formula	symmetry	system	lab value	functional	remark	result
HfBa3F10	#47	-	-	HSE06@PBE	-	computed electronic band gap 7.8 eV
MnAg2LuO4	#12	-	-	DFT (PBE)	-	computed electronic band gap 0.0 eV
CsCl-type rubidium bromide	-	+1.5% uniaxial strain parallel to [110]	-	DFT (PBEsol)	doubtful	directional harmonic mean hole mass ⟨1/mh*⟩⁻¹ 1.100 m0
NiPt2Rh	#156	-	-	DFT (PBEsol)	-	average DOS within approximately ±0.2 eV of the Fermi level 1.772 states/eV per atom; average electron speed at the Fermi level 2.762 10⁵ m/s; degree of spin polarisation around EF -27.39 %; maximum local spin moment 0.883 Bohr magnetons
ZnHgSeTe	#160	-	-	DFT (PBEsol)	-	computed electronic band gap 0.0 eV
β-GaS	P63/mmc	+1% biaxial strain in the (0001) plane	unstrained GaS (P63/mmc): band gap 2.5 eV	HSE06@PBE	-	computed electronic band gap 2.2 eV
aluminium nitride (AlN)	#194	-0.75% uniaxial strain parallel to [11-20]	unstrained AlN (P63mc): volume 10.43 Å³/atom (diffraction)	DFT (PBE)	-	average volume per atom 9 A^3/atom
rock-salt tin(II) selenide	#225	-	SnSe (alpha-SnSe, GeS type, orthorhombic Pnma): bulk modulus 31.1 GPa (synchrotron powder XRD in DAC)	PET-OMAD-S (machine-learned potential)	-	B0 57 GPa
PbTl4Te3	#140	+0.75% (001) biaxial strain	-	PET-MAD-S 1.6 (machine-learned potential)	-	ΔE vs. the undeformed cell 0.612 meV atom⁻¹; average in-plane stress (σxx + σyy)/2 (tensile > 0) 0.385 GPa
BaGeO3	Amm2	-	-	DFT (PBE)	-	lowest zone-centre optic mode frequency (negative when imaginary) 94.13 cm⁻¹
SnCu2Ni3O8	#186	-	-	PBE+U	-	maximum local spin moment 1.620 Bohr magnetons
SnAuNi2	#63	-	-	DFT (PBEsol)	-	average DOS within approximately ±0.2 eV of the Fermi level 0.531 states/eV per atom
tetragonal AgI	P4/nmm	-1.5% biaxial strain in the (001) plane	AgI (P63mc): highest zone-centre phonon 112 cm⁻¹ (nanostructure, Raman scattering)	PBE+D3	without LO-TO splitting	maximum zone-center phonon frequency (no LO-TO splitting) 125 cm⁻¹
HfSiC2	P63mc	-	-	DFT (r2SCAN)	-	directional harmonic mean hole mass ⟨1/mh*⟩⁻¹ 1.381 m0
La2FeP2Se	P-6m2	-	-	DFT (PBEsol)	-	average volume per atom 30 A^3/atom
In4SbBi3	Pmma	Pmma order with 50% unlike pairs	-	PBE+D3	doubtful: it includes the strain energy of another functional's geometry	formation energy per atom 0.0 eV atom⁻¹